{"formula": "CsCl-type HfRu", "case": "uniaxially strained by +1.5% along [111]", "xc": "r²SCAN", "volume [Å³ per atom]": 16.9, "observed": "unstrained HfRu (Pm-3m): volume = 16.77 Å³/atom (diffraction)"}
{"formula": "ScIn3AlN5", "sg": "Imm2", "xc": "HSE06", "computed smallest direct gap [eV]": 1.605, "hole mass (harmonic mean over directions) [m_e]": 0.757, "shear modulus (Hill average) [GPa]": 62.56, "Young's modulus (Hill average) [GPa]": 165.6, "Poisson's ratio (Hill average)": 0.323, "longitudinal speed of sound in a polycrystal [km/s]": 6.470}
{"formula": "Cu2HgTiS4", "sg": "I-42m", "case": "+1.5% uniaxial strain along [100]", "xc": "HSE06", "lattice constant c [Å]": 10.67, "density [g/cm³]": 5.114, "mean distance to the nearest neighbour [Å]": 2.324, "shortest distance from Hg to its first shell of neighbours [Å]": 2.557, "longest distance from Hg to its first shell of neighbours [Å]": 2.557, "mean transverse strain [%]": -0.633}
{"formula": "CrMn2", "sg": "Fd-3m", "xc": "MACE-MPA-0 (machine-learned potential)", "volume [Å³ per atom]": 11.8}
{"formula": "cubic Sr₂FeZnO₆", "sg": "Fm3̄m", "case": "under 6 GPa pressure", "xc": "r²SCAN", "volume [Å³ per atom]": 11.2}
{"formula": "hexagonal Ti₂Sn", "sg": "P6₃/mmc", "case": "+3.6% shear, axes [11̄00] and [0001]", "xc": "r²SCAN", "remark": "doubtful: the average over energy may be far from the value at the Fermi level itself, and can even change the other way", "density of states within about 0.2 eV of the Fermi level [states/eV per atom]": 0.485}
{"formula": "orthorhombic ordered Ga₀.₂₅Al₀.₇₅P", "sg": "Pmm2", "case": "biaxially strained by +1.5% in the (100) plane", "xc": "GGA-PBEsol", "lattice constant a [Å]": 3.832, "lattice constant b [Å]": 7.847, "lattice constant c [Å]": 5.537, "density [g/cm³]": 2.738, "mean distance to the nearest neighbour [Å]": 2.374, "shortest distance from Ga to its first shell of neighbours [Å]": 2.370}
{"formula": "rhombohedral Zr₂Hf₂C₃N", "sg": "R3̄m", "case": "keeping the Zr₂Ti₂C₃N lattice", "xc": "GGA-PBEsol", "density of states within about 0.2 eV of the Fermi level [states/eV per atom]": 0.155}
{"formula": "orthorhombic ordered Sn₀.₅Si₀.₅O₂", "sg": "Cmmm", "xc": "WC", "hole mass (harmonic mean over directions) [m_e]": 1.349}
{"formula": "C6H12Se2", "sg": "P-1", "case": "at 1 GPa", "xc": "PET-MAD-S 1.6+D3(BJ) (machine-learned potential)", "volume [Å³ per atom]": 9.5}
{"formula": "cubic Cr₃Ge", "sg": "Fm3̄m", "xc": "WC", "remark": "doubtful", "formation energy [eV per atom]": 0.03}
{"formula": "hexagonal NiCo₆Ge", "sg": "P6̄m2", "xc": "PBEsol+DMFT", "largest lasting moment of a d shell in the paramagnet [μB]": 0.648, "largest instantaneous moment of a d shell [μB]": 1.551, "mass enhancement of the quasiparticles": 2.039}
{"formula": "NaMgSb", "sg": "P4/nmm", "case": "+1% uniaxial strain along [110]", "xc": "GGA-PBEsol", "mean transverse strain [%]": -0.303}
{"formula": "orthorhombic Ti₂Co₂SiGe", "sg": "Pmc2₁", "case": "Pmc21 atomic arrangement with 67% mixed pairs", "xc": "HSE06", "remark": "doubtful: it includes the strain energy of another functional's geometry", "energy relative to the Pmc21 order with 25% unlike pairs [meV/atom]": -1.498}
{"formula": "RhIn2", "sg": "Fm-3m", "xc": "r²SCAN", "density of states within about 0.4 eV of the Fermi level [states/eV per atom]": 0.477, "shear modulus (Hill average) [GPa]": 31.63, "Young's modulus (Hill average) [GPa]": 86.36, "elastic constant C11 [GPa]": 148.8, "elastic constant C12 [GPa]": 85.63, "elastic constant C44 [GPa]": 31.66}
{"formula": "Zn3STe2", "sg": "P3m1", "case": "+1% uniaxial strain along [1-100]", "xc": "PBEsol+D3", "hole mass (harmonic mean over directions) [m_e]": 0.251}